We ran rev-vdW-DF2 on rhombohedral Sc3BiSe2Te4 in R3m and found that its computed electronic band gap is 0.35 eV.
We ran LDA on HfNb3S4O4 in Cmmm and found that its volume is 15.2 Å3/atom.
When alpha-Ga4GeO8 in C2/m is calculated with r2SCAN, the volume is 10.9 Å3/atom. When it is measured, the volume is 10.84 Å³/atom (diffraction).
When rhombohedral GeBi2Se2Te2 in R3m is calculated with rVV10, the enthalpy of formation is -0.27 eV per atom.
When triclinic Zn2HgCdS4 in P1 (Cm atomic arrangement with 46% mixed pairs) is calculated with HSE06@PBE, the computed electronic band gap is 1.89 eV.
We ran r2SCAN on InGa2BN4 in P3m1 and found that its lattice parameter a is 3.137 angstrom, its cell parameter along the c axis is 10.36 angstrom, its mass per unit volume is 6.039 g/cm3, its avg. NN distance rNN is 1.822 angstrom, its d_min(In–first shell) is 2.056 angstrom and its d_max from In to its first coordination shell is 2.130 angstrom.
When an atomically thin sheet of boron nitride is calculated with PBE (remark: doubtful), the electron band mass is 0.95 m₀.
We ran PBEsol on Hf3Si3N8 in Pm (remark: doubtful) and found that its enthalpy of formation is -1.22 eV per atom.
When rhombohedral Ga2CoRe3V2 in R3m is calculated with MACE-MPA-0 (machine-learned potential), the volume is 13.7 Å3/atom.
We ran PBE on orthorhombic CaSr3Se4 in Cmmm (-2.4% (001) biaxial strain) and found that its d_max from Se to its first coordination shell is 3.148 angstrom and its (001) out-of-plane strain is 1.635 %.
We ran PBEsol on NiWO4 in P2/c and found that its electron band mass is 0.84 m₀.
When tetragonal Al2LuLaO6 in P4/mmm (at 10 GPa) is calculated with LDA (VWN), the computed lowest direct bandgap is 3.627 eV.
We ran PBEsol+D3(BJ) on wurtzite gallium arsenide in P6_3mc (cell parameters taken from AlAs) and found that its min. optical phonon freq. at Γ (imag. as negative) is 52.64 1/cm.
When hexagonal silicon carbide in P-6m2 (under uniaxial strain of -2% in the [1-100] direction) is calculated with r2SCAN+rVV10, the volume is 13.8 Å3/atom. In the lab, unstrained SiC (R3m) shows a volume of 10.36 Å³/atom (diffraction).
We ran MACE-MPA-0 (machine-learned potential) on trigonal ZnAgLaAs2 in P3m1 (+5.4% shear deformation between [1-100] and [0001]) and found that its strain energy is 3.095 meV/atom and its shear stress σs is 0.931 GPa.
When monoclinic Si3N2P2 in P2_1/m (cell parameters taken from Ge3N2P2) is calculated with r2SCAN, the computed lowest direct bandgap is 0.990 eV.